DFT results

Task: estimate the DFT (PBEsol) result for CsCl-type CuY.
Answer: K0 80 GPa
In the lab, CuY (Pm-3m) shows a bulk modulus of 70.5 GPa (single crystal, from single-crystal elastic constants).